Calculated properties

1. HfZr2Ru3Fe3Si3 (#44): GGA-PBEsol energy of formation -0.6 eV per atom
2. Fe9Ge (#12), at p = 10 GPa: PET-OMat-S (machine-learned potential) lowest optical phonon at the zone centre (negative if imaginary) 154.1 cm⁻¹
3. theta-Al2O3 (C2/m), -1.5% uniaxial strain along [010], other dimensions held: HSE computed band gap 6.7 eV [experiment: unstrained Al2O3 (θ, C2/m): band gap = 7.4 eV]
4. SnWS3Se (#156): r2SCAN+SOC density of states within about 0.2 eV of the Fermi level 0.260 states/eV per atom
5. LaLu3S4TeSe (#1): GGA-PBEsol energy of formation -1.9 eV per atom
6. NaCrTiS4 (#8): GGA-PBEsol largest spin moment on one atom 2.558 μB
7. KCaYF6 (#174): GGA-PBEsol hole mass (harmonic mean over directions) 5.787 m_e, shear modulus (Hill average) 37.60 GPa, Young's modulus (Hill average) 97.20 GPa, Poisson's ratio (Hill average) 0.292, longitudinal speed of sound in a polycrystal 5.665 km/s
8. CoAgTe4 (P2/m), at 0.5 GPa: LDA density of states within about 0.2 eV of the Fermi level 0.559 states/eV per atom
9. Ge7C (#8): LDA density of states within about 0.2 eV of the Fermi level 0.109 states/eV per atom
10. Mg3BN3 (P63/mmc), -0.8% biaxial strain in the (10-10) plane: PET-OMat-S (machine-learned potential) volume 13 Å³ per atom [experiment: unstrained Mg3BN3 (P63/mmc): volume = 12.46 Å³/atom (diffraction)]
11. Zr3AgZn2 (#123), +1.6% (001) biaxial strain, out-of-plane dimension fixed: r²SCAN (remark: without LO-TO splitting) top optical phonon 173 cm⁻¹
12. CaMnF6 (#148), -4.5% [0001] uniaxial strain: HSE (remark: doubtful: two programs disagree under PBEsol) volume 16 Å³ per atom
13. LaAlSe2 (#6): GGA-PBEsol volume 24 Å³ per atom
14. Zr2IrNi3 (#166): r²SCAN density 10.51 g/cm³, mean distance to the nearest neighbour 2.604 Å, lattice constant a 4.891 Å, lattice constant c 12.60 Å, mean distance from the Zr site to its 16 nearest neighbours 2.950 Å
15. ZrPtS2Se2 (Pm): rVV10 highest zone-centre vibration of the computed cell 320.8 cm⁻¹
16. Al5As4Sb (I-4), -1.6% uniaxial strain along [001]: GGA-PBEsol (remark: without LO-TO splitting) top optical phonon 350 cm⁻¹
17. Ag3PS4 (#31), -0.5% equibiaxial strain in (100): r2SCAN+D4 volume 21 Å³ per atom [experiment: unstrained Ag3PS4 (Pmn21): volume = 21.32 Å³/atom (diffraction)]
18. RaSrMgMoO6 (#216): GGA-PBEsol mean electron mass 1.01 electron masses
19. ScHfRuCu (#216): r2SCAN+rVV10 volume 17 Å³ per atom
20. CaWO4 (I41/a), +0.75% biaxial strain in the (001) plane: HSE06+BSE binding energy of the lowest direct exciton 1.440 eV, energy of the lowest bright exciton 4.580 eV, refractive index at 589 nm with excitons 2.045 [experiment: unstrained CaWO4 (scheelite, I41/a): refractive index = 1.918 (at 589 nm)]
21. ScIn2GaN4 (#12), -1.5% equibiaxial strain in (010): r²SCAN lattice constant a 10.42 Å, lattice constant b 3.227 Å, lattice constant c 5.461 Å, density 7.349 g/cm³, mean distance to the nearest neighbour 2.195 Å, shortest distance from Ga to its first shell of neighbours 2.171 Å
22. LaAg2Al2 (#139), at p = 6 GPa: HSEsol (remark: without LO-TO splitting) top optical phonon 386 cm⁻¹
23. CoCuAl2 (#123): GGA-PBEsol elastic constant C13 135.7 GPa, elastic constant C33 222.6 GPa, elastic constant C44 125.4 GPa, Drude plasma energy (mean over directions) 5.403 eV, Drude plasma energy (in the basal plane) 5.814 eV, Drude plasma energy (along c) 4.468 eV
24. TaV2C2 (Immm): r²SCAN computed band gap 0.0 eV
25. 2H-SnS2 (#164), -0.8% [11-20] uniaxial strain: PBEsol on HSE06 bands + spin-orbit coupling electron mobility at 300 K (mean over directions) 60.34 cm²/(V s), electron mobility at 300 K (along the stress) 57.40 cm²/(V s), electron mobility at 300 K (across the stress, on average) 61.81 cm²/(V s) [experiment: SnS2 (P-3m1): electron mobility = 46 cm²/(V s) (single crystal, 298 K, n-type, vapor transport, annealed 500 C in <1 atm sulfur)]
26. SiS2 (P42/nmc): HSE06+D3(BJ) highest zone-centre vibration of the computed cell 671.7 cm⁻¹
27. Sr3SSe2 (#164), -0.5% [1-100] uniaxial strain: r²SCAN energy relative to the unstrained cell 0.161 meV/atom, uniaxial stress, positive in tension -0.347 GPa
28. SrPd2Al3 (#191): AM05 energy of formation -0.7 eV per atom
29. WMo2Ta (#123), lattice parameters set to WMo2Cr values: r²SCAN computed band gap 0.0 eV
30. SrNb2Ir2 (I4/mmm): GGA-PBEsol elastic constant C33 195.2 GPa, elastic constant C44 50.30 GPa, Poisson's ratio (Hill average) 0.327, longitudinal speed of sound in a polycrystal 4.618 km/s, transverse speed of sound in a polycrystal 2.340 km/s, elastic Debye temperature 283.9 K
31. rhombohedral Bi2Se3, +2.4% [11-20] uniaxial strain: LDA lowest optical phonon at the zone centre (negative if imaginary) 45.11 cm⁻¹
32. W2CSi (#44): HSE03 volume 13 Å³ per atom